Simulation summary

formula & symmetry & case & expt. & theory & result \\
\hline
Zr-Ir-Pt-Au compound ZrIrPtAu & Pmmm & - & - & r2SCAN & mean atomic volume 16.5 A^3/atom \\
silver bismuth oxide (AgBiO2) & R-3m & - & - & mBEEF & relative total energy (C2/m phase taken as zero) 39.59 meV atom⁻¹ \\
Mg2CdZn2O5 & R3m & - & - & PET-OMat-S (machine-learned potential) & VRH shear modulus G 41.55 GPa; Young's modulus (Voigt–Reuss–Hill average) 110.9 GPa; elastic stiffness c11 167.2 GPa; elastic stiffness c12 87.27 GPa; elastic stiffness c13 73.75 GPa; elastic stiffness c33 205.4 GPa \\
Mn & R-3m & -1% (0001) biaxial strain & unstrained Mn (I-43m): volume 12.20 Å³/atom (diffraction) & HSE06 & mean atomic volume 10.1 A^3/atom \\